DFT results

formula & symmetry & system & functional & remark & result & expt. \\
\hline
Sn₈SSe₅Te₂ & Pm, #6 & - & rev-vdW-DF2 & - & mean distance from the Sn site to its 3 nearest neighbours 2.840 Å & - \\
NiAl₂ & P-3m1, #164 & - & EAM (force field) & doubtful: it relaxed to a cell whose proportions differ from the given one's by over 8% & volume 15 Å³ per atom & - \\
VNbO₄ & I-4m2, #119 & magnetic ordering: ferromagnetic & DFT (PBEsol) & - & volume 12 Å³ per atom & - \\
GeCr₃MnO₇ & P6₃, #173 & - & PBE+U & - & energy of formation -2.0 eV per atom & - \\
h-boron nitride & P6₃/mmc, #194 & - & GFN1-xTB (tight binding) & - & volume 9 Å³ per atom & volume = 9.04 Å³/atom (diffraction) \\
Al₃P₂As & P3m1, #156 & - & PET-OMAD-S (machine-learned potential) & without LO-TO splitting & top optical phonon 429 cm⁻¹ & - \\
LiZr2NiIn & Cmmm & -1% biaxial strain in the (001) plane & DFT (LDA) & - & density of states within about 0.2 eV of the Fermi level 0.802 states/eV per atom; energy relative to the unstrained cell 1.008 meV/atom; mean in-plane stress, positive in tension -0.903 GPa & - \\
TaMo & Cmmm & - & DFT (PBE) & - & lattice constant a 3.239 Å; lattice constant b 4.661 Å; lattice constant c 4.482 Å; density 13.59 g/cm³; mean distance to the nearest neighbour 2.765 Å; shortest distance from Ta to its first shell of neighbours 2.765 Å & - \\